* 4H-germanium, input structure in space group P63/mmc: r2SCAN-L mean atomic volume 23 Å3/atom; vs experiment: Ge (Fd-3m): volume = 22.64 Å³/atom (298 K, diffraction)
* Cd5NiO6 (space group C2/m, no. 12): hybrid DFT (HSE06) mean atomic volume 12 Å3/atom
* SrSb2SnO6 (space group R3), +3% uniaxial strain along [0001]: DFT (r2SCAN) (remark: doubtful) mean atomic volume 18 Å3/atom
* Tb2B (space group R-3m, no. 166): DFT (PBEsol) mean atomic volume 23 Å3/atom
* TiRuAl5 (space group P4/mmm, no. 123): DFT (PBEsol) mean atomic volume 16 Å3/atom
* Cs2Li2SSe (space group P4mm): DFT (r2SCAN) mean atomic volume 28 Å3/atom
* In3Al2GaSb6 (space group C2/m, no. 12): HISS mean atomic volume 25 Å3/atom
* NbIr3 (space group Pm-3m, no. 221), +1.5% (001) biaxial strain: DFT (r2SCAN) mean atomic volume 15 Å3/atom; vs experiment: unstrained NbIr3 (Pm-3m): volume = 14.72 Å³/atom (diffraction)